DFT results

Crystal, Space group, System, Method, Remark, Result, observed
trigonal CrTiNbN3 (chromium titanium niobium nitride), No. 156, "-3% (0001) biaxial strain, out-of-plane dimension fixed", optB88-vdW, -, magnetic moment per atom 0.4 Bohr magnetons per atom, -
trigonal Ge2SbGaTe5, No. 156, "+1.6% (0001) biaxial strain, out-of-plane dimension fixed", LDA, -, mean density of states in a window of roughly ±0.2 eV centred on EF 0.270 states/eV per atom, -
orthorhombic Mg-La-Cu compound Mg6LaCu, No. 38, pressure: 1.5 GPa, PBE, -, atomic volume 23 Å3/atom, -
orthorhombic Ni-Zn-Ga-Bi compound Ni3Zn3GaBi, No. 38, -, PET-OMat-S (machine-learned potential), -, minimum optical phonon frequency ω_min at the Γ point (imaginary modes negative) 51.85 cm^-1, -
GaSbSTe2, Pm, -, PBEsol, -, mean distance between the gallium site and the 6 closest atoms 3.010 Å, -
monoclinic AlSc4InN6 (aluminum scandium indium nitride), No. 12, -, r2SCAN, -, atomic volume 11 Å3/atom, -
rhombohedral YAlO3 (yttrium aluminum oxide), No. 148, pressure: 4 GPa, AM05, -, atomic volume 11 Å3/atom, YAlO3 (P63/mmc) at ambient pressure: volume = 12.34 Å³/atom (diffraction)
hexagonal SiC, No. 187, -, rev-vdW-DF2, without LO-TO splitting, highest Γ-point phonon frequency 999 cm^-1, "SiC (3-layer polytype, F-43m): highest zone-centre phonon = 795 cm⁻¹ (Raman)"